{"formula": "MgCu2-type Mo2Hf", "xc": "GGA-PBEsol", "atomic volume [Å3/atom]": 17.5, "experiment": "volume = 17.97 Å³/atom (diffraction)"}